formula	space group	system	functional	remark	result	lab value
KFe2As2	I4/mmm	-	PBE	-	density of states within about 0.2 eV of the Fermi level 0.828 states/eV per atom; spin polarisation near the Fermi level -63.20 %; largest spin moment on one atom 0.986 μB	-
TmMn2GeC	Cmcm	-	PBE	-	lattice constant a 3.684 Å; lattice constant b 10.69 Å; lattice constant c 7.116 Å	-
ordered Ge0.6Si0.4	R3m	ε_biax = -0.8% in the (0001) plane	LDA	doubtful	mean electron mass 0.25 m_e	-
Ag3Cd3Sn2	Pmm2	-	PET-OMAD-S (machine-learned potential)	doubtful: it relaxed to a cell whose proportions differ from the given one's by over 8%	volume 20.4 Å³/atom	-
PbSnI4	-	sheet	PBEsol	-	ionization energy 6.12 eV	-
LuFePt	Imma	-	r2SCAN	-	density of states within about 0.2 eV of the Fermi level 0.550 states/eV per atom; spin polarisation near the Fermi level -28.80 %; largest spin moment on one atom 2.834 μB	-
Co6ZnGeC2	P4/mmm	ε_biax = +1.6% in the (001) plane	LDA	-	lattice constant a 3.707 Å; lattice constant c 7.248 Å; density 8.597 g/cm³; mean distance to the nearest neighbour 1.978 Å; shortest distance from C to its first shell of neighbours 1.787 Å; longest distance from C to its first shell of neighbours 1.857 Å	-
LaTaO4	P2/c	-	PET-OMat-S (machine-learned potential)	-	lowest optical phonon at the zone centre (negative if imaginary) 96.78 cm⁻¹	-
ZrVP	Pnma	ε_biax = -1.5% in the (100) plane	SevenNet-l3i5 (machine-learned potential)	-	volume 15.2 Å³/atom	unstrained ZrVP (Pnma): volume = 15.39 Å³/atom (diffraction)
NaBiZr2O6	R3	-	LDA	-	theoretical band gap 3.20 eV	-
ordered Sn0.5625Si0.4375	Cmm2	-	PBEsol	-	volume 27.6 Å³/atom	-
TiMoN	C2	-	PET-OMat-S (machine-learned potential)	-	volume 12.3 Å³/atom	-
ordered Sn0.125Si0.375Ge0.5	Cm	ε_biax = +1.5% in the (100) plane	PBEsol	-	theoretical band gap 0.00 eV	-
AlBP2	P-6m2	-	PBE+D3(BJ)	doubtful	lowest optical phonon at the zone centre (negative if imaginary) -269.0 cm⁻¹	-
anatase HfO2	-	ε_biax = -0.5% in the (001) plane	MACE-MPA-0+D3(BJ) (machine-learned potential)	-	volume 14.0 Å³/atom	unstrained HfO2 (P21/c): volume = 11.53 Å³/atom (diffraction)
Al4P2AsSb	Cm	-	LDA	-	theoretical smallest direct gap 0.848 eV	-
CaGaN	P4/nmm	ε_biax = -1.6% in the (001) plane	LDA	-	volume 14.7 Å³/atom	unstrained CaGaN (P4/nmm): volume = 16.05 Å³/atom (diffraction)
zinc-blende GaN	-	-	PBE	-	lattice constant a 4.549 Å; density 5.908 g/cm³; mean distance to the nearest neighbour 1.970 Å	a = 4.52 Å (cubic, 300 K), density = 6.095 g/cm³ (zincblende)
ordered Ge0.5Si0.5O2	P6_3	P = 6 GPa	PBE0@PBE	-	theoretical band gap 7.11 eV	-
ZrW2N3	I4/mmm	using the ZrTi2N3 cell parameters	PBE	-	density of states within about 0.2 eV of the Fermi level 0.507 states/eV per atom	-
Ru3Rh2Al5	P4/mmm	ε_biax = -2% in the (100) plane	PBE	doubtful: it includes the strain energy of another functional's geometry	energy relative to the unstrained cell 26.51 meV/atom	-
wurtzite BN	-	+3% uniaxial deformation along [0001], cell otherwise fixed	non-SCC DFTB (tight binding)	-	theoretical band gap 7.38 eV	unstrained BN (hexagonal, P63/mmc): band gap = 6.0 eV (direct)
Sc5SbSe9	-	atomically thin sheet	PET-OMAD-S (machine-learned potential)	-	energy of formation -1.42 eV/atom	-
Mo3SnS8	P-6m2	ε_biax = +1% in the (0001) plane	r²SCAN+D3(BJ)	-	strain normal to the (0001) plane -0.348 %	-
ScNbSi2	Amm2	-	PET-OMat-S (machine-learned potential)	-	bulk modulus 111 GPa	-
HfSeTe	P2/m	-2.4% [100] uniaxial strain	PBE+D3(BJ)	-	longest distance from Te to its first shell of neighbours 2.863 Å; mean transverse strain 0.220 %	-
Pb3HfTi2O9	P4mm	-	LAK	doubtful: it includes the strain energy of another functional's geometry	energy of formation -2.76 eV/atom	-
CdSrNF	R3m	-	SevenNet-0 (machine-learned potential)	doubtful: it relaxed to a cell whose proportions differ from the given one's by over 8%	bulk modulus 33 GPa	-
Ba3Re2MnO9	P6_3/mmc	-	r2SCAN	-	net moment 0.00 μB/atom	-
Li2Co3Ni3C2	P-4m2	-	PET-OMat-S (machine-learned potential)	-	lowest optical phonon at the zone centre (negative if imaginary) 104.0 cm⁻¹	-
MnRh2Lu	Fm-3m	-	PBEsol	-	net moment 1.10 μB/atom	-
hcp Ta	P63/mmc	-	PBEsol	-	density of states within about 0.2 eV of the Fermi level 1.234 states/eV per atom; mean Fermi velocity 5.168 10⁵ m/s	-